Calculated properties

- Sr$_2$AsCl (space group R$\bar{3}$m, No. 166): HISS second-order elastic constant C$_{13}$ 17.24 GPa, second-order elastic constant C$_{33}$ 40.14 GPa, second-order elastic constant C$_{44}$ 16.27 GPa, Poisson's ratio (Hill) 0.249, polycrystalline longitudinal sound velocity 3.804 km s⁻¹, speed of sound (shear waves, polycrystal) 2.199 km s⁻¹
- PtAg$_3$ (space group I4/mmm, No. 139): DFT (PBEsol) second-order elastic constant C$_{13}$ 142.0 GPa, second-order elastic constant C$_{33}$ 181.4 GPa, second-order elastic constant C$_{44}$ 70.49 GPa, Poisson's ratio (Hill) 0.370, polycrystalline longitudinal sound velocity 3.985 km s⁻¹, speed of sound (shear waves, polycrystal) 1.812 km s⁻¹
- BaCdPCl (space group R3m, No. 160): r2SCAN meta-GGA second-order elastic constant C$_{13}$ 8.87 GPa, second-order elastic constant C$_{33}$ 18.59 GPa, second-order elastic constant C$_{44}$ 1.35 GPa, Poisson's ratio (Hill) 0.344
- RhCo$_5$ (space group P$\bar{6}$2m, No. 189): DFT (PBEsol) second-order elastic constant C$_{13}$ 136.9 GPa, second-order elastic constant C$_{33}$ 445.3 GPa, second-order elastic constant C$_{44}$ 106.3 GPa, maximum local spin moment 1.748 μB, Poisson's ratio (Hill) 0.296, polycrystalline longitudinal sound velocity 6.273 km s⁻¹
- AgCa2AlTe4 (space group I-42m): r2SCAN meta-GGA second-order elastic constant C$_{13}$ 30.70 GPa, second-order elastic constant C$_{33}$ 48.14 GPa, second-order elastic constant C$_{44}$ 1.62 GPa, Poisson's ratio (Hill) 0.441, polycrystalline longitudinal sound velocity 3.100 km s⁻¹, speed of sound (shear waves, polycrystal) 1.006 km s⁻¹
- TiZnIn2 (space group P4/mmm): HSE03 second-order elastic constant C$_{13}$ 54.97 GPa, second-order elastic constant C$_{33}$ 166.9 GPa, second-order elastic constant C$_{44}$ 45.55 GPa, Poisson's ratio (Hill) 0.260, polycrystalline longitudinal sound velocity 4.597 km s⁻¹, speed of sound (shear waves, polycrystal) 2.619 km s⁻¹
- MgCdBe$_2$Se$_4$ (space group P3m1, No. 156): r2SCAN meta-GGA second-order elastic constant C$_{13}$ 37.86 GPa, second-order elastic constant C$_{33}$ 144.2 GPa, second-order elastic constant C$_{44}$ 15.26 GPa, Poisson's ratio (Hill) 0.332, polycrystalline longitudinal sound velocity 4.536 km s⁻¹, speed of sound (shear waves, polycrystal) 2.275 km s⁻¹
- Cd$_4$MgSTe$_4$ (space group R3m, No. 160): DFT (PBEsol) second-order elastic constant C$_{13}$ 29.57 GPa, second-order elastic constant C$_{33}$ 69.98 GPa, second-order elastic constant C$_{44}$ 11.61 GPa, Poisson's ratio (Hill) 0.354, polycrystalline longitudinal sound velocity 3.391 km s⁻¹, speed of sound (shear waves, polycrystal) 1.612 km s⁻¹
- BeMg$_3$S$_2$Se$_2$ (space group R3m, No. 160): DFT (PBEsol) second-order elastic constant C$_{13}$ 38.94 GPa, second-order elastic constant C$_{33}$ 112.2 GPa, second-order elastic constant C$_{44}$ 13.85 GPa, Poisson's ratio (Hill) 0.352, polycrystalline longitudinal sound velocity 5.398 km s⁻¹, speed of sound (shear waves, polycrystal) 2.579 km s⁻¹
- delafossite AgScO$_2$ (space group R$\bar{3}$m, No. 166): PBEsol+U second-order elastic constant C$_{13}$ 90.61 GPa, second-order elastic constant C$_{33}$ 356.6 GPa, second-order elastic constant C$_{44}$ 12.97 GPa, Poisson's ratio (Hill) 0.366
- high-temperature CuCN, constrained to the AgCN lattice: HSE06+D3 (remark: doubtful: it relaxed to a cell whose proportions differ from the given one's by over 8%) second-order elastic constant C$_{13}$ -6.32 GPa, second-order elastic constant C$_{33}$ 126.3 GPa, second-order elastic constant C$_{44}$ 12.09 GPa, Poisson's ratio (Hill) 0.072
- ZrMnNi6 (space group P4/mmm): DFT (PBEsol) second-order elastic constant C$_{13}$ 155.0 GPa, second-order elastic constant C$_{33}$ 280.0 GPa, second-order elastic constant C$_{44}$ 119.8 GPa, maximum local spin moment 3.256 μB, Poisson's ratio (Hill) 0.302, polycrystalline longitudinal sound velocity 5.984 km s⁻¹
- CoGeO$_3$ (space group R32, No. 155): DFT (PBEsol) second-order elastic constant C$_{13}$ 143.5 GPa, second-order elastic constant C$_{33}$ 323.0 GPa, second-order elastic constant C$_{44}$ 91.47 GPa, maximum local spin moment 2.523 μB, Poisson's ratio (Hill) 0.320, polycrystalline longitudinal sound velocity 7.304 km s⁻¹; vs experimental value: CoGeO3 (C2/c): ordered moment = 2.86 μB (single crystal, for Co, 3 K, single-crystal neutron diffraction)
- MnCo3Al2 (space group P4/mmm): DFT (PBEsol) second-order elastic constant C$_{13}$ 153.8 GPa, second-order elastic constant C$_{33}$ 295.4 GPa, second-order elastic constant C$_{44}$ 150.0 GPa, maximum local spin moment 2.599 μB, magnetocrystalline anisotropy energy (MAE, easy axis positive) 0.001 meV per atom, K$_u$ 0.018 MJ/m³
- PtPdCuGa (space group P4mm): r2SCAN meta-GGA second-order elastic constant C$_{13}$ 171.1 GPa, second-order elastic constant C$_{33}$ 204.2 GPa, second-order elastic constant C$_{44}$ 82.18 GPa, Poisson's ratio (Hill) 0.367, polycrystalline longitudinal sound velocity 4.457 km s⁻¹, speed of sound (shear waves, polycrystal) 2.042 km s⁻¹
- Mn$_5$Si$_2$Al (space group I4/mmm, No. 139): rVV10 second-order elastic constant C$_{13}$ 182.2 GPa, second-order elastic constant C$_{33}$ 283.9 GPa, second-order elastic constant C$_{44}$ 136.3 GPa, maximum local spin moment 1.575 μB, magnetocrystalline anisotropy energy (MAE, easy axis positive) -0.061 meV per atom, K$_u$ -0.852 MJ/m³